rock-salt CuO | LDA (VWN) | mean density of states in a window of roughly ±0.2 eV centred on E_F: 0.749 states/eV per atom | mean carrier speed at the Fermi energy: 4.609 10⁵ m/s
klockmannite CuSe, +0.8% uniaxial strain along [0001] | PBEsol | mean density of states in a window of roughly ±0.4 eV centred on E_F: 0.328 states/eV per atom | strain energy E_s: 0.461 meV/atom | stress along the uniaxial loading direction (positive for tension): 1.024 GPa
monoclinic WMo5N6 (No. 12) | LDA (remark: doubtful: it includes the strain energy of another functional's geometry) | formation energy: -0.8 eV/atom
triclinic CaCd2ZnO4 (No. 1) | PBE | volume: 16 Å³ per atom
trigonal Al3P2As (No. 156), -3.6% uniaxial strain along [0001] | GW (G₀W₀@LDA) | calculated electronic band gap: 1.9 eV
tetragonal SrGa2Sn (No. 123), at 0.5 GPa | PBE | volume: 25 Å³ per atom
orthorhombic LiNiGe (No. 62) | PBE | formation energy: -0.4 eV/atom
2H-MoTe2, at 1 GPa | LDA | lowest zone-center optical phonon frequency (negative if imaginary): 33.89 cm^-1
RuIr (P-6m2) | CHGNet 0.3.0 (machine-learned potential) | lowest zone-center optical phonon frequency (negative if imaginary): 95.79 cm^-1
hexagonal Zn2InAlO5 (No. 194), +1% biaxial strain in the (0001) plane | r2SCAN | total (electronic + ionic) dielectric constant: 10
orthorhombic ZnHgSSe (No. 25), +3% biaxial strain in the (001) plane | Stillinger-Weber (force field) | strain energy E_s: 11.36 meV/atom | direction-averaged in-plane stress σ_ip (positive for tension): 2.507 GPa
rhombohedral LaSc2BiO6 (No. 146) | PBE (remark: doubtful: it includes the strain energy of another functional's geometry) | formation energy: -2.8 eV/atom
cubic Sb2CuSn (No. 225) | MS2 (remark: doubtful: it includes the strain energy of another functional's geometry) | formation energy: 0.3 eV/atom
TiSiC2 (P63mc) | PBE | formation energy: -0.1 eV/atom
LiNiTaO4 (C2) | PBE+U | maximum atom-resolved spin moment: 1.820 μ_B
hexagonal WSe2 (No. 194), on the lattice of WS2 | r2SCAN+rVV10+SOC | calculated minimum direct energy gap: 1.545 eV [measured: WSe2 (P63/mmc): smallest direct gap 1.69 eV (as the energy of the A exciton, extrapolated to 0 K, by reflectance contrast spectroscopy, on a flake 20 nm thick)]
WMoN2 (P3m1), -1.2% biaxial strain in the (0001) plane | PBE | volume: 12 Å³ per atom
tetragonal CuInSn (No. 107), at 1 GPa | WC (remark: doubtful) | mean density of states in a window of roughly ±0.2 eV centred on E_F: 0.490 states/eV per atom | mean carrier speed at the Fermi energy: 9.360 10⁵ m/s
rhombohedral RuRh (No. 166), -0.75% biaxial strain in the (11-20) plane | r2SCAN (remark: doubtful: the average over energy may be far from the value at the Fermi level itself, and can even change the other way) | mean density of states in a window of roughly ±0.2 eV centred on E_F: 0.975 states/eV per atom
LiMgPtSn (F-43m) | vdW-DF-cx | volume: 17 Å³ per atom [measured: volume 16.36 Å³/atom (diffraction)]
clinosafflorite (CoAs2), +1.5% shear strain between [010] and [001] | r2SCANh (remark: doubtful: the step to a band edge, which was taken from another method's bands, may not hold here) | calculated electronic band gap: 0.6 eV [measured: unstrained CoAs2 (P21/c): band gap 0.35 eV (thermal gap, approximate)]
CsCl-type TiRu, at 3 GPa | MACE-MPA-0 (machine-learned potential) (remark: without LO-TO splitting) | highest phonon wavenumber at q = 0 (without LO–TO splitting): 216 cm^-1
monoclinic Ge3Zn5O8 (No. 6) | MACE-MPA-0+D3(BJ) (machine-learned potential) | formation energy: -1.4 eV/atom
rhombohedral CuSbOS (No. 160), at 8 GPa | PBEsol | calculated electronic band gap: 0.7 eV
tetragonal TaO2Cl (No. 123) | r2SCAN | crystallographic density D_x: 5.570 g/cm3 | mean distance to the closest neighbouring atom: 2.069 Å | unit-cell parameter a: 3.858 Å | c-axis lattice parameter: 4.976 Å | avg. NN distance at the Cl site (2 neighbors): 2.488 Å
monoclinic ZnCdSSe (No. 6) | r2SCAN | unit-cell parameter a: 7.101 Å | cell length b: 4.053 Å | c-axis lattice parameter: 7.110 Å | crystallographic density D_x: 5.003 g/cm3 | mean distance to the closest neighbouring atom: 2.431 Å | lattice angle β of the conventional cell: 110.4 °
rhombohedral LiBiTi2O6 (No. 146), +2% biaxial strain in the (0001) plane, other dimensions held | PBEsol | calculated electronic band gap: 2.8 eV
zinc-blende CdS, -1% biaxial strain in the (110) plane | B3PW91 | calculated electronic band gap: 2.3 eV [measured: unstrained CdS (cubic, F-43m): band gap 2.5 eV (298 K)]
TaNBr (P-3m1), +1.5% biaxial strain in the (0001) plane | PBE+D3(BJ) | volume: 18 Å³ per atom
InGaN2 (Cm), +3.6% shear strain between [100] and [010] | PBE+D3(BJ) | CBM effective mass: 0.06 m0
trigonal CuZnO2 (No. 156) | SevenNet-0 (machine-learned potential) (remark: without LO-TO splitting) | highest phonon wavenumber at q = 0 (without LO–TO splitting): 445 cm^-1
tetragonal ordered Ga0.5Al0.5Sb (No. 115) | r2SCAN+rVV10 | c33: 87.79 GPa | c44: 42.23 GPa | polycrystalline Poisson's ratio ν (Hill average): 0.254 | empirical Vickers hardness estimate: 5.040 GPa | longitudinal acoustic velocity (polycrystalline average): 4.544 km s⁻¹ | v_t (polycrystal): 2.610 km s⁻¹ [measured: Ga0.5Al0.5Sb (alloy, F-43m): Knoop hardness 335 kgf/mm² (polycrystal)]